Computed values

wurtzite gallium(III) nitride in #186 by PW91 (remark: without LO-TO splitting) → maximum zone-center phonon frequency (no LO-TO splitting) 656 1/cm [experimental value: highest zone-centre phonon = 692 cm⁻¹ (300 K, inelastic x-ray scattering)]
InAlN2 in P3m1, +2% uniaxial strain along [0001] by DFT-PBE (remark: without LO-TO splitting) → maximum zone-center phonon frequency (no LO-TO splitting) 669 1/cm
orthorhombic hafnium orthosilicate in #65 by PET-OMAD-S (machine-learned potential) (remark: without LO-TO splitting) → maximum zone-center phonon frequency (no LO-TO splitting) 848 1/cm [experimental value: HfSiO4 (I41/amd): highest zone-centre phonon = 1018 cm⁻¹ (Raman spectroscopy)]
tetragonal BInP2 in #115 by DFT-PBEsol (remark: without LO-TO splitting) → maximum zone-center phonon frequency (no LO-TO splitting) 637 1/cm
monoclinic S8TaZr3 in #10 by GFN1-xTB (tight binding) (remark: doubtful: it relaxed to a cell whose proportions differ from the given one's by over 8%; without LO-TO splitting) → maximum zone-center phonon frequency (no LO-TO splitting) 321 1/cm
CuPt-ordered GaInSb2, -1.2% biaxial strain in the (0001) plane by PET-OMat-S (machine-learned potential) (remark: without LO-TO splitting) → maximum zone-center phonon frequency (no LO-TO splitting) 196 1/cm
trigonal MoS3SeW in #156, -4.5% uniaxial strain along [0001], other dimensions held by PBE+D3(BJ) (remark: without LO-TO splitting) → maximum zone-center phonon frequency (no LO-TO splitting) 467 1/cm
B1 indium(III) nitride, -0.75% biaxial strain in the (001) plane by DFT-PBEsol (remark: without LO-TO splitting) → maximum zone-center phonon frequency (no LO-TO splitting) 305 1/cm [experimental value: InN (F-43m): highest zone-centre phonon = 457 cm⁻¹ (film, Raman scattering)]